Computed values

ZnO in F-43m, at 10 GPa / DFT (PBEsol) / lattice constant a 4.461 Å / density 6.087 g/cm³ / mean distance to the nearest neighbour 1.932 Å / shortest distance from Zn to its first shell of neighbours 1.932 Å / longest distance from Zn to its first shell of neighbours 1.932 Å / change in volume -5.772 %; vs observed: ZnO (P63mc) at ambient pressure: density 5.6 g/cm³ (pigment); ZnO (zinc blende, F-43m) at ambient pressure: a = 4.463 Å
yttrium tantalum oxide YTaO<sub>4</sub> in #119 / DFT (PBEsol) / lattice constant a 3.987 Å / lattice constant c 11.01 Å / density 6.333 g/cm³ / mean distance to the nearest neighbour 2.011 Å; vs observed: YTaO4 (phase not stated): density 7.5 g/cm³ (Nb-activated phosphor)
B1 ScN / DFT (PBEsol) / lattice constant a 4.466 Å / density 4.397 g/cm³ / mean distance to the nearest neighbour 2.233 Å; vs observed: a = 4.502 Å (rocksalt), density 4.21 g/cm³ (cubic, theoretical (fully dense) density)
pyrite-type AuSb<sub>2</sub>, at 2 gigapascals / DFT (PBEsol) / lattice constant a 6.623 Å / density 10.07 g/cm³ / mean distance to the nearest neighbour 2.745 Å / shortest distance from Sb to its first shell of neighbours 2.745 Å / longest distance from Sb to its first shell of neighbours 2.878 Å / change in volume -2.172 %; vs observed: AuSb2 (aurostibite, Pa-3) at ambient pressure: a = 6.659 Å, density 9.91 g/cm³ (from X-ray cell)
D022 NbAl3 in I4/mmm / DFT (PBEsol) / lattice constant a 3.823 Å / lattice constant c 8.569 Å / density 4.609 g/cm³ / mean distance to the nearest neighbour 2.703 Å; vs observed: a = 3.844, c = 8.605 Å (D022); NbAl3 (tetragonal, I4/mmm): density 4.46 g/cm³ (theoretical density)
LaAgSb2 in P4/nmm / DFT (PBEsol) / lattice constant a 4.378 Å / lattice constant c 10.65 Å / density 7.981 g/cm³ / mean distance to the nearest neighbour 3.004 Å; vs observed: a = 4.394, c = 10.868 Å (tetragonal layered, single crystal, 240 K, single-crystal X-ray diffraction)
fcc Cu / DFT (PBEsol) / lattice constant a 3.569 Å / density 9.283 g/cm³ / mean distance to the nearest neighbour 2.524 Å / mean distance from Cu to its 12 nearest neighbours 2.524 Å; vs observed: a = 3.615 Å (face-centered cubic, 300 K), density 8.96 g/cm³ (cubic, 298 K)
scandium indium nitride Sc<sub>2</sub>InN<sub>3</sub> in #139, (001) in-plane biaxial strain of +0.75% / DFT (PBEsol) / lattice constant a 3.226 Å / lattice constant c 13.61 Å / density 5.786 g/cm³ / mean distance to the nearest neighbour 2.217 Å / shortest distance from N to its first shell of neighbours 2.185 Å / longest distance from N to its first shell of neighbours 2.334 Å
face-centered cubic Li / DFT (PBEsol) / lattice constant a 4.309 Å / density 0.576 g/cm³ / mean distance to the nearest neighbour 3.047 Å / mean distance from Li to its 12 nearest neighbours 3.047 Å; vs observed: a = 4.41 Å (fcc (A1), 79 K, formed by deformation at 80 K), density 0.5445 g/cm³ (ccp, 78 K)
MgCNi<sub>3</sub> in #221 / DFT (PBEsol) / lattice constant a 3.774 Å / density 6.563 g/cm³ / mean distance to the nearest neighbour 2.043 Å; vs observed: a = 3.806 Å (cubic antiperovskite, powder)
CsCl-type NiAl / DFT (PBEsol) / lattice constant a 2.862 Å / density 6.071 g/cm³ / mean distance to the nearest neighbour 2.478 Å; vs observed: a = 2.887 Å (B2 (CsCl type), stoichiometric), density 5.9 g/cm³ (B2)
zinc-blende BeS, at 6 gigapascals / DFT (PBEsol) / lattice constant a 4.762 Å / density 2.527 g/cm³ / mean distance to the nearest neighbour 2.062 Å / shortest distance from Be to its first shell of neighbours 2.062 Å / longest distance from Be to its first shell of neighbours 2.062 Å / change in volume -5.401 %; vs observed: BeS (cubic, F-43m) at ambient pressure: density 2.36 g/cm³ (298 K); BeS (zinc blende, F-43m) at ambient pressure: a = 4.862 Å
antifluorite Mg2Sn in Fm-3m, at 1 GPa / DFT (PBEsol) / lattice constant a 6.697 Å / density 3.700 g/cm³ / mean distance to the nearest neighbour 2.900 Å / shortest distance from Sn to its first shell of neighbours 2.900 Å / longest distance from Sn to its first shell of neighbours 2.900 Å / change in volume -2.178 %; vs observed: Mg2Sn (Fm-3m) at ambient pressure: density 3.592 g/cm³; Mg2Sn (cubic antifluorite, Fm-3m) at ambient pressure: a = 6.765 Å (300 K, powder X-ray diffraction)
InAl2N3 in P3m1, -3% biaxial strain in the (0001) plane / DFT (PBEsol) / lattice constant a 3.130 Å / lattice constant c 8.125 Å / density 5.076 g/cm³ / mean distance to the nearest neighbour 1.907 Å / shortest distance from N to its first shell of neighbours 1.852 Å / longest distance from N to its first shell of neighbours 2.151 Å
ordered Mg<sub>0.5</sub>Zn<sub>0.5</sub>O in #156, (0001) in-plane biaxial strain of +2% / DFT (PBEsol) / lattice constant a 3.331 Å / lattice constant c 4.984 Å / density 4.220 g/cm³ / mean distance to the nearest neighbour 1.985 Å / shortest distance from Zn to its first shell of neighbours 1.990 Å / longest distance from Zn to its first shell of neighbours 1.992 Å
Pd in Fm-3m / DFT (PBEsol) / lattice constant a 3.880 Å / density 12.10 g/cm³ / mean distance to the nearest neighbour 2.744 Å / mean distance from Pd to its 12 nearest neighbours 2.744 Å; vs observed: a = 3.895 Å (fcc), density 12 g/cm³ (cubic, 293 K)
Ca<sub>3</sub>BN<sub>3</sub> in #123, (001) in-plane biaxial strain of -1.2% / DFT (PBEsol) / lattice constant a 3.477 Å / lattice constant c 8.126 Å / density 2.926 g/cm³ / mean distance to the nearest neighbour 1.894 Å / shortest distance from N to its first shell of neighbours 1.352 Å / longest distance from N to its first shell of neighbours 2.458 Å; vs observed: unstrained Ca3BN3 (P4/mmm): a = 3.549, c = 8.214 Å (diffraction)
sodium scandium sulfide NaScS<sub>2</sub> in #166 / DFT (PBEsol) / lattice constant a 3.723 Å / lattice constant c 19.65 Å / density 2.790 g/cm³ / mean distance to the nearest neighbour 2.642 Å / mean distance from Sc to its 6 nearest neighbours 2.576 Å; vs observed: a = 3.751 Å (powder diffraction)
dolomite CaMgC2O6 in R-3, -1% biaxial strain in the (0001) plane / DFT (PBEsol) / lattice constant a 4.770 Å / lattice constant c 16.03 Å / density 2.908 g/cm³ / mean distance to the nearest neighbour 1.476 Å / shortest distance from Mg to its first shell of neighbours 2.070 Å / longest distance from Mg to its first shell of neighbours 2.070 Å; vs observed: unstrained CaMgC2O6 (dolomite, R-3): density 2.86 g/cm³ (298 K, specific gravity); unstrained CaMgC2O6 (R-3): a = 4.808, c = 16.022 Å (diffraction)
TiSiC<sub>2</sub> in #115 / DFT (PBEsol) / lattice constant a 3.170 Å / lattice constant c 9.233 Å / density 3.579 g/cm³ / mean distance to the nearest neighbour 1.939 Å
cubic CsK<sub>2</sub>Sb, at 4.5 gigapascals / DFT (PBEsol) / lattice constant a 7.998 Å / density 4.322 g/cm³ / mean distance to the nearest neighbour 3.463 Å / shortest distance from K to its first shell of neighbours 3.463 Å / longest distance from K to its first shell of neighbours 3.463 Å / change in volume -18.26 %; vs observed: CsK2Sb (DO3 type, cubic, Fm-3m) at ambient pressure: a = 8.61 Å
orthorhombic SiS<sub>2</sub>, +1.2% uniaxial strain parallel to [100] / PBE+D3(BJ) / lattice constant a 5.449 Å / lattice constant b 9.428 Å / lattice constant c 5.525 Å / density 2.158 g/cm³ / mean distance to the nearest neighbour 2.142 Å / shortest distance from S to its first shell of neighbours 2.142 Å; vs observed: SiS2 (Ibam): a = 5.564 Å (structure determination, on the paper's own axes); unstrained SiS2 (orthorhombic, Ibam): density 2.04 g/cm³
BaAlGeH in #156, (0001) in-plane biaxial strain of -1% / DFT (PBEsol) / lattice constant a 4.286 Å / lattice constant c 5.143 Å / density 4.829 g/cm³ / mean distance to the nearest neighbour 2.137 Å / shortest distance from Ge to its first shell of neighbours 2.513 Å / longest distance from Ge to its first shell of neighbours 2.513 Å; vs observed: unstrained BaAlGeH (P3m1): a = 4.345 Å (powder diffraction)
ZnSiN<sub>2</sub> in #156, at 3 gigapascals / DFT (PBEsol) / lattice constant a 3.027 Å / lattice constant c 5.186 Å / density 4.902 g/cm³ / mean distance to the nearest neighbour 1.774 Å / shortest distance from N to its first shell of neighbours 1.650 Å / longest distance from N to its first shell of neighbours 2.063 Å